Calculations on LuMo2FeO8 (P1) with r2SCAN yield a net magnetic moment of 0.4 μB per atom.
With r2SCAN, we obtain for KCrSi3O8 (P-1) a net magnetic moment of 0.2 μB per atom.
With r2SCAN, we obtain for Mn3Co3Sn2 (Amm2) (-1% equibiaxial strain in (001)) a net magnetic moment of 2.0 μB per atom.
Calculations on Rb6Co2O5 (P4_2/mnm) with PBE+U yield a net magnetic moment of 0.0 μB per atom.
Calculations on Sr2RhO4 (distrontium rhodate) (I4/mmm) (P = 3 GPa) with PBE yield a net magnetic moment of 0.1 μB per atom.
Calculations on V2Cr3CP3 (P6_3/mcm) with PBE yield a net magnetic moment of 0.0 μB per atom.
Calculations on WVS4 (P-6m2) (-3% equibiaxial strain in (0001)) with LDA (VWN) yield a net magnetic moment of 0.0 μB per atom.
Calculations on V4SeTe7 (P3m1) (fixed Mo4SeTe7 cell) with LDA yield a net magnetic moment of 0.2 μB per atom.
With revPBE, we obtain for BiFeS3 (R3m) (P = 4 GPa) (remark: doubtful) a net magnetic moment of 0.4 μB per atom.
Calculations on Fe2AsSb (Amm2) (+1% equibiaxial strain in (001)) with PBEsol yield a net magnetic moment of 0.5 μB per atom.
Calculations on bcc Fe (Im-3m) with LDA yield a net magnetic moment of 1.9 μB per atom. Measurements on it find a saturation moment per atom of 2.2 μB (bcc).
With PBE, we obtain for PdFe (Pm-3m) (fixed CoFe cell) a net magnetic moment of 1.6 μB per atom. When unstrained Fe0.5Pd0.5 (alloy, Fm-3m) is measured, the saturation moment per atom is 1.604 μB.